ZnSc2GeN4 (I-4), on the lattice of ZnSc2SnN4 by HSE -> computed smallest direct gap 3.897 eV
Ti₄TaV₃C₄ (R3m) by AM05 -> computed band gap 0.0 eV
KIrS₂ (P3̄m1) by MS1 -> hole mass (harmonic mean over directions) 0.961 m_e
MnAlF5 (Immm), +2.4% biaxial strain in the (100) plane by CHGNet 0.3.0 (machine-learned potential) -> volume 13 Å³ per atom; vs measured: unstrained MnAlF5 (Cmcm): volume 12.03 Å³/atom (diffraction)
Y₄GaSi₃ (Cm) by GGA-PBEsol -> density of states within about 0.2 eV of the Fermi level 0.610 states/eV per atom, shear modulus (Hill average) 65.49 GPa, Young's modulus (Hill average) 158.2 GPa, Poisson's ratio (Hill average) 0.208, longitudinal speed of sound in a polycrystal 6.019 km/s, transverse speed of sound in a polycrystal 3.655 km/s
ZnInAsSe (R3m) by GGA-PBEsol -> shear modulus (Hill average) 25.84 GPa, Young's modulus (Hill average) 67.52 GPa, elastic constant C11 98.09 GPa, elastic constant C12 40.89 GPa, elastic constant C13 34.79 GPa, elastic constant C33 106.1 GPa
Sr₂Ag₃In (Cm) by r²SCAN -> mean distance from the Sr site to its 16 nearest neighbours 3.623 Å
La₃AlO (Pm3̄m), sheared by +2.25% between the [110] and [001] axes by r²SCAN+D3(BJ) -> computed band gap 0.0 eV
ScAgZnAl (F4̄3m), +1% biaxial strain parallel to (001) by HSE -> computed band gap 0.0 eV
potassium bifluoride (R3̄m) by GGA-PBEsol -> static dielectric constant 5
Pt₄Cu₃ (R3) by r²SCAN -> volume 14 Å³ per atom
TiNb₂ (P6₃/mmc) by HSE -> computed band gap 0.0 eV
Zn₃Sn₃SbP₅ (Cm) by GGA-PBEsol (remark: doubtful: it relaxed to a cell whose proportions differ from the given one's by over 8%) -> formation energy -0.1 eV per atom
Al₆N₂PAs₃ (P3m1) by MACE-MPA-0 (machine-learned potential) -> bulk modulus 92 GPa
ZnCdHgAsI₃ (Pm) by r²SCAN+D3(BJ) -> electron effective mass 0.17 electron masses
RbK₂TeH (P4/mmm) by LMBJ -> computed smallest direct gap 4.179 eV